Computed values

At the HSE06 level, Bi₂Sb₄Te₉ (space group P3̄m1) shows a calculated energy gap of 0.5 eV. At the HSE06@PBE level, strontium zinc tungstate (space group Fm3̄m) (at 2 GPa) shows a calculated energy gap of 4.9 eV. At the HSE06@PBE level, InAl₂BP₄ (space group P3m1) (+0.75% uniaxial strain along [0001]) shows a calculated energy gap of 1.0 eV. According to r2SCAN, GeV3C3Sn (space group Pmm2) (at 6 GPa) has a calculated energy gap of 0.0 eV. At the PBE level, Nb2WMo (space group Pmm2) (+1% biaxial strain in the (001) plane) shows a calculated energy gap of 0.0 eV. According to optB88-vdW, TaWMoN₃ (space group R3) has a calculated energy gap of 0.0 eV. At the PBEsol level, PdNi₃Si₄ (space group Pm) (+1.5% biaxial strain in the (001) plane, other dimensions held) shows a calculated energy gap of 0.0 eV. At the HSE06 level, Li₂SnWO₆ (space group P4/m) (at 10 GPa) shows a calculated energy gap of 3.8 eV. At the HSE06 level, TiSn₂S₃Se₃ (space group P3m1) shows a calculated energy gap of 0.9 eV. At the LAK level, NbZrO₄ (space group P4̄m2) shows a calculated energy gap of 0.0 eV. At the PBEsol level, ordered In₀.₇₅Al₀.₂₅P₀.₇₅As₀.₂₅ (space group P1) shows a calculated energy gap of 0.9 eV. At the GW (G₀W₀@PBE) level, cubic perovskite strontium titanate shows a calculated energy gap of 3.3 eV. Measurements on it find a band gap of 3.2 eV (powder, photoelectrochemical photocurrent spectrum). According to PBEsol, NiGe (space group Pnma) (on the lattice of NiSi) has a calculated energy gap of 0.0 eV. According to r2SCAN, MnFe₂CoNi₈ (space group Pmm2) (+1.6% biaxial strain in the (010) plane) has a calculated energy gap of 0.0 eV. At the r2SCAN level, CdSnHg₂S₄ (space group Pmmm) shows a calculated energy gap of 0.0 eV. According to HSE06, a 2D slab of antimony telluride (+1.5% biaxial strain in its plane) has a calculated energy gap of 0.9 eV. According to HSE06, nickel phosphorus trisulfide (space group C2/m) (+1% biaxial strain in the (001) plane) has a calculated energy gap of 2.6 eV. In experiments on unstrained NiPS3 (monoclinic, C2/m), the band gap is 1.6 eV (approximate). At the PBEsol level, AgInSn₂ (space group P3̄m1) shows a calculated energy gap of 0.0 eV. According to PBEsol, ScGaAl₄N₆ (space group Cm) has a calculated energy gap of 3.5 eV. According to LDA, Pb₂BiSbS₆ (space group C2/m) has a calculated energy gap of 0.0 eV. According to PBEsol, Hf₃Ni₂Si₃ (space group Cmcm) (+3.6% biaxial strain in the (100) plane) has a calculated energy gap of 0.0 eV. According to HSE06@PBE, Ba₆GeN₂Te (space group P6̄m2) (-0.5% biaxial strain in the (0001) plane) (remark: doubtful: the step to a band edge, which was taken from another method's bands, may not hold here) has a calculated energy gap of 0.6 eV. According to PBE, lanthanum aluminate (space group I4/mcm) (+1.5% uniaxial strain along [001]) has a calculated energy gap of 3.4 eV. Experiment gives unstrained LaAlO3 (R-3c) a band gap of 5.6 eV (single crystal, optical measurement). According to r2SCAN, NaCuTe (space group P4/nmm) has a calculated energy gap of 1.2 eV. According to PBE+D3(BJ), AuAlSTe (space group R3m) has a calculated energy gap of 0.0 eV. At the HSE06@PBE level, Cs₂PbSnCl₆ (space group P4/m) (-2% uniaxial strain along [110]) shows a calculated energy gap of 1.9 eV. According to HSE06, cubic CsPbF3 (space group Pm-3m) has a calculated energy gap of 3.8 eV. According to r²SCAN+D3(BJ), ordered In₀.₅Ga₀.₅Se₀.₇₅Te₀.₂₅ (space group P3m1) (-1.6% biaxial strain in the (0001) plane) has a calculated energy gap of 1.0 eV. At the LDA level, Rb4SrSe2F2 (space group P4/mmm) shows a calculated energy gap of 1.0 eV. At the PBE0@PBE level, sanmartinite (zinc tungstate) (+2% biaxial strain in the (100) plane) shows a calculated energy gap of 5.3 eV. According to PBE0, platinum disulfide (space group P3̄m1) (-1.6% uniaxial strain along [1-100]) has a calculated energy gap of 1.1 eV. Experiment gives unstrained PtS2 (P-3m1) a band gap of 0.95 eV (layer-type structure). According to rev-vdW-DF2, Sn2Mo2S7Se (space group P3m1) (on the lattice of Sn2Ge2S7Se) has a calculated energy gap of 0.0 eV.